Computed values

Formula	Space group	System	lab value	Theory	Result
tetragonal Sn2CsCl5	I4/mcm, #140	-	volume 30.91 Å³/atom (diffraction)	r²SCAN+rVV10	V/N 30 Å³ per atom
POBr9	P21/m	-	-	an independent-particle absorption spectrum (r²SCAN+D4, shifted to HSE06's gap)	independent-particle electronic dielectric constant 4.11; static birefringence Δn (IPA) 0.587; static refractive index in the independent-particle approximation 2.03; constringence 7.4; computed optical absorption edge minus bandgap 0.11 eV
Li4MoO5	P-1	-	-	r2SCAN meta-GGA	E_form -2.3 eV per atom
rhombohedral PtPdBa6	R-3, #148	-	-	r2SCAN meta-GGA	mass per unit volume 4.62 g/cm^3; ΔE vs. competing phases 25 meV atom⁻¹; cohesive energy per atom 3.19 eV per atom; density of states at the Fermi level 0.97 per eV per atom
hexagonal ThBaF6	P-6m2, #187	-	-	r2SCAN meta-GGA	static dielectric constant ε0 27
orthorhombic MoTi4B2	Cmmm, #65	-	-	r2SCAN meta-GGA	V/N 13 Å³ per atom
KYTe2	R-3m	element: Te	-	a learned potential, harmonic, on a structure that the potential relaxed and DFT didn't	minimum optical mode frequency at Γ from a machine-learning force field (MLFF, imaginary modes negative) 96 cm-1; maximum phonon frequency at Γ from a machine-learned interatomic potential (no NAC) 192 cm-1; lowest vibrational wavenumber among modes that double the unit cell (machine-learned force field, negative when imaginary) 34 cm-1; MLIP minimum phonon frequency ω_min (negative if imaginary, otherwise 0) 0 cm-1; maximum phonon frequency (machine-learning potential) 202 cm-1; first moment of the normalised phonon DOS from a machine-learned potential 110 cm-1
Nb2Sn	I4/mmm	-	-	r2SCAN meta-GGA	avg. imaginary dielectric constant from band-to-band transitions (800–2500 nm) 29.9; average C_abs/V of a small sphere in water (λ = 700–1350 nm) 3.9 μm² per μm³; average C_abs/V of a small sphere in water (λ = 400–700 nm) 10.7 μm² per μm³
2H-WSeS	-	-	WSeS (alloy, P63/mmc): optical gap 1.77 eV (1 layer, micro-photoluminescence peak)	HSE06 hybrid DFT	computed smallest direct band-gap energy Eg,dir 2.09 eV
monoclinic LaNaGe2Se4	Cm, #8	-	-	r2SCAN meta-GGA	mass per unit volume 4.84 g/cm^3; ΔE vs. competing phases 69 meV atom⁻¹; cohesive energy per atom 3.95 eV per atom
TlPbSe2	P4/mmm	-	-	DFT (PBEsol)	mass per unit volume 8.61 g/cm^3; density of states at the Fermi level 0.42 per eV per atom
cubic Sn3Ba4	I-43d, #220	-	-	r²SCAN+rVV10	E_form -0.6 eV per atom
tetragonal SiS2	I4/mcm, #140	-	SiS2 (I-42d): volume 21.34 Å³/atom (diffraction)	r²SCAN+D3	V/N 26 Å³ per atom
TlLa2CuSe4	Cmcm	-	-	r²SCAN+rVV10	V/N 28 Å³ per atom
hexagonal Cu2Sr2I	P-6m2, #187	-	-	phonons alone in PBEsol, at 300 K	electron MFP at 300 K 11.1 nm
cubic LaNaCs2I6	Fm-3m, #225	-	-	DFT-LDA	TDDFT reflectance at 58.4 nm 4.3 %; TDDFT reflectance at 30.4 nm 0.10 %; TDDFT absorption depth at 58.4 nm 15.1 nm; TDDFT absorption depth at 30.4 nm 168.4 nm; attenuation length at λ = 30.4 nm normalized to its value at λ = 58.4 nm 11.1
trigonal Al2BaGe2O8	P-31c, #163	-	-	r2SCAN meta-GGA	total magnetic moment per atom 0.0 μB/atom
tetragonal PtMg8Sr	P4/m, #83	-	-	r²SCAN, for the best-conducting or the mean polarisation	lowest plasmon excitation energy (polarization-averaged or polarized along the best-conducting direction) 10.97 eV
cubic Pd3Sb	Fm-3m, #225	-	-	PBEsol, harmonic	minimum PBEsol ω_opt at Γ (< 0 if imaginary) 131 cm-1; GGA-PBEsol frequency of the top Gamma-point phonon excluding the LO shift 186 cm-1; PBEsol frequency of the softest cell-doubling mode (negative values denote imaginary modes) -49 cm-1; most negative phonon frequency (PBEsol, 0 if no imaginary modes) -49 cm-1; ω_max (PBEsol phonons) 197 cm-1
KAlWO5	Cc	-	-	r2SCAN meta-GGA	mass per unit volume 5.14 g/cm^3; ΔE vs. competing phases 75 meV atom⁻¹; cohesive energy per atom 5.93 eV per atom
tetragonal PtPdMg6	P4/mmm, #123	-	-	r²SCAN, for the best-conducting or the mean polarisation	lowest plasmon excitation energy (polarization-averaged or polarized along the best-conducting direction) 12.47 eV
tetragonal Zn2Pt4Si	P4/mmm, #123	-	-	r2SCAN meta-GGA	ρph(300 K) along the most conductive axis 4.30 micro-ohm cm; maximum-to-minimum directional resistivity ratio 1.61; phonon-limited resistivity at 77 K from the Ziman formula (r2SCAN) 1.06 micro-ohm cm; r2SCAN phonon-limited TCR at 300 K 0.357 % per K; electron transport lifetime τtr at 300 K (Drude model, r2SCAN) 21.7 fs; unscreened plasma frequency ωp from the r²SCAN functional 6.27 eV
CsAgTe	P4/nmm	-	-	DD-r²SCANH with spin-orbit coupling	Eg^dir − Eg (DD-r2SCANH) 0.08 eV
hexagonal SbCl3	P6_3/mmc, #194	-	-	r²SCAN+D4	electron DOS mass 4.92 mₑ; minimum energy separation to the next conduction band for states near the CBM 0.00 eV; smallest principal value of the conduction-band effective mass tensor 0.45 mₑ; effective electron mass mn* in the direction of largest mass 29.17 mₑ; energy of the next band above the CBM at the same k-point, relative to the CBM 0.22 eV; m*_DOS,h 3.41 mₑ